DFT results

Q: What does r2SCAN give for CsAu2F7 in C2?
A: The average volume per atom is 21 A^3/atom.

Q: What does r²SCAN+rVV10 give for Hg<sub>2</sub>As<sub>3</sub>I in C2/c, No. 15?
A: The average volume per atom is 27 A^3/atom.

Task: estimate the r²SCAN+rVV10 result for ScRh<sub>3</sub>B<sub>2</sub> in P6/mmm, No. 191.
Answer: average volume per atom 12 A^3/atom

Task: estimate the r²SCAN+rVV10 result for MgCl2 in Pnma.
Answer: average volume per atom 22 A^3/atom
As measured, MgCl2 (P-3m1) has a volume of 22.68 Å³/atom (diffraction).

Task: estimate the r²SCAN+rVV10 result for Al<sub>23</sub>AsO<sub>36</sub> in P1, No. 1.
Answer: average volume per atom 9 A^3/atom

Task: estimate the PBE result for LiRhCu in P3m1.
Answer: average volume per atom 13 A^3/atom

Task: estimate the r2SCAN result for YBO3 in R-3c.
Answer: average volume per atom 12 A^3/atom
When YBO3 (Cmcm) is measured, the volume is 10.89 Å³/atom (diffraction).

Task: estimate the r2SCAN result for MgIr<sub>3</sub>Si<sub>7</sub> in R-3c, No. 167.
Answer: average volume per atom 15 A^3/atom
Experimentally, it has a volume of 14.82 Å³/atom (294 K, diffraction).

Q: What does r2SCAN give for Mg<sub>2</sub>TiSiO<sub>6</sub> in R-3, No. 148?
A: The average volume per atom is 10 A^3/atom.

Task: estimate the r²SCAN+rVV10 result for SrSn<sub>2</sub>GeSe<sub>4</sub> in Pm, No. 6.
Answer: average volume per atom 26 A^3/atom

Q: What does r2SCAN give for LaRuRhP2 in I-4m2, no. 119?
A: The average volume per atom is 18 A^3/atom.

Q: What does r2SCAN give for LuRuZn2 in Fm-3m?
A: The average volume per atom is 16 A^3/atom.

Q: What does r²SCAN+rVV10 give for K<sub>4</sub>S<sub>3</sub>Cl<sub>2</sub> in Pmc2<sub>1</sub>, No. 26?
A: The average volume per atom is 28 A^3/atom.

Task: estimate the r²SCAN+rVV10 result for BiTeBr in Pnma.
Answer: average volume per atom 34 A^3/atom

Q: What does r2SCAN give for Ti<sub>3</sub>In<sub>4</sub> in I4/mmm, No. 139?
A: The average volume per atom is 20 A^3/atom.

Q: What does r²SCAN+rVV10 give for Chevrel-phase LaMo<sub>6</sub>Se<sub>8</sub>?
A: The average volume per atom is 21 A^3/atom.

Task: estimate the r2SCAN result for CrSiP in C2/m, No. 12.
Answer: average volume per atom 13 A^3/atom

Task: estimate the r²SCAN+D4 result for HgI<sub>2</sub> (mercury(II) iodide) in P-3m1, No. 164.
Answer: average volume per atom 37 A^3/atom
As measured, HgI2 (P42/nmc) has a volume of 39.67 Å³/atom (200 K, diffraction).

Task: estimate the r²SCAN+rVV10 result for Cu<sub>2</sub>MnHfS<sub>4</sub> in Pm, No. 6.
Answer: average volume per atom 18 A^3/atom

Q: What does r²SCAN+rVV10 give for TlAgO2 in R-3m?
A: The average volume per atom is 16 A^3/atom.

Task: estimate the r²SCAN+rVV10 result for Rb<sub>2</sub>PdBr<sub>4</sub> (rubidium tetrabromopalladate) in P4/mmm, No. 123.
Answer: average volume per atom 36 A^3/atom

Task: estimate the r2SCAN result for PbV<sub>2</sub>O<sub>6</sub> (lead metavanadate) in R3, No. 146.
Answer: average volume per atom 14 A^3/atom

Q: What does r2SCAN give for Rb3Au7 in Cmmm?
A: The average volume per atom is 28 A^3/atom.
In the lab, it shows a volume of 26.89 Å³/atom (diffraction).

Task: estimate the r2SCAN result for LiCu<sub>2</sub>VO<sub>4</sub> in I-42m, No. 121.
Answer: average volume per atom 11 A^3/atom